PET-OMat-S (machine-learned potential) predicts that AuHf4GeC2 (P-6m2, hexagonal) (remark: without LO-TO splitting) has an ω_max(Γ) of 559 1/cm.
r2SCAN predicts that HgCd5S5Te (P3m1, trigonal) (remark: without LO-TO splitting) has an ω_max(Γ) of 292 1/cm.
PET-OMat-S (machine-learned potential) gives PdCoSi4 (R-3m, rhombohedral) (remark: without LO-TO splitting) an ω_max(Γ) of 360 1/cm.
PET-OMat-S+D3(BJ) (machine-learned potential) gives B4P3As (R3m) (remark: without LO-TO splitting) an ω_max(Γ) of 807 1/cm.
rVV10 gives C13H9NSe (P2_12_12_1, orthorhombic) (remark: without LO-TO splitting) an ω_max(Γ) of 3127 1/cm.
HSE06+D3(BJ) gives CS14 (R-3m, rhombohedral) (at 1.5 GPa) (remark: without LO-TO splitting) an ω_max(Γ) of 1562 1/cm.
r2SCAN predicts that lithium orthotellurate (Li6TeO6) (R-3, rhombohedral) (remark: without LO-TO splitting) has an ω_max(Γ) of 702 1/cm.
MACE-MPA-0 (machine-learned potential) predicts that GaHf4GeC2 (P-6m2, hexagonal) (remark: without LO-TO splitting) has an ω_max(Γ) of 452 1/cm.
r2SCAN predicts that wurtzite SiGe (remark: without LO-TO splitting) has an ω_max(Γ) of 413 1/cm. In experiments on Si0.5Ge0.5 (diamond-type random alloy, Fd-3m), the highest zone-centre phonon is 490 cm⁻¹ (film, 300 K, Raman scattering).
PET-OMat-S (machine-learned potential) gives GaCdLa (P6_3/mmc, hexagonal) (remark: without LO-TO splitting) an ω_max(Γ) of 170 1/cm.
rVV10 predicts that C8H18N2Te4 (C2/m, monoclinic) (at 1 GPa) (remark: without LO-TO splitting) has an ω_max(Γ) of 3037 1/cm.
PBEsol gives barium titanate (BaTiO3) (P3m1, trigonal) (remark: without LO-TO splitting) an ω_max(Γ) of 751 1/cm. In experiments on BaTiO3 (P4mm), the highest zone-centre phonon is 519 cm⁻¹ (polycrystal, Raman).